Simulation summary

ordered In$_{0.75}$Ga$_{0.25}$ [Pm$\bar{3}$m, no. 221] by SCAN => formation energy 0.07 eV/atom
La$_{3}$LuSe$_{4}$F$_{4}$ [Imm2, no. 44] by rev-vdW-DF2 (remark: doubtful: it includes the strain energy of another functional's geometry) => formation energy -2.90 eV/atom
BeHgS$_{2}$ [P$\bar{4}$m2, no. 115] by HSE06 hybrid DFT (remark: doubtful: it includes the strain energy of another functional's geometry) => formation energy -0.60 eV/atom
ScSb$_{2}$Se$_{2}$S$_{2}$Br [C2/m, no. 12] by optB88-vdW (remark: doubtful: it includes the strain energy of another functional's geometry) => formation energy -0.97 eV/atom
VPd2 [Cmcm] by MACE-MPA-0 (machine-learned potential) => formation energy -0.24 eV/atom
In$_{2}$Ga$_{2}$PNAs$_{2}$ [Pm, no. 6] by MS1 => formation energy -0.16 eV/atom
tetragonal diiron boride [I4/mcm, no. 140] by WC (remark: doubtful: it includes the strain energy of another functional's geometry) => formation energy -0.33 eV/atom; vs observed: formation enthalpy -66.9 kJ/mol (at 298 K)
Hf$_{2}$TiSe$_{4}$S$_{2}$ [P$\bar{1}$, no. 2] by PET-MAD-S 1.6 (machine-learned potential) (remark: doubtful: it includes the strain energy of another functional's geometry) => formation energy -1.54 eV/atom
TaW$_{3}$ [P4/mmm, no. 123] by RPA@r2SCAN => formation energy -0.08 eV/atom
CaBeZn2O4 [I-42m] by DFT (PBEsol) => formation energy -2.12 eV/atom
VWGe [P$\bar{6}$2m, no. 189] by revTPSS (remark: doubtful: it includes the strain energy of another functional's geometry) => formation energy -0.10 eV/atom
hexagonal dicobalt germanide [P6$_{3}$/mmc, no. 194] by RPA@r2SCAN (remark: doubtful: a missing or small moment may come from starting with too little spin, or none) => formation energy 0.00 eV/atom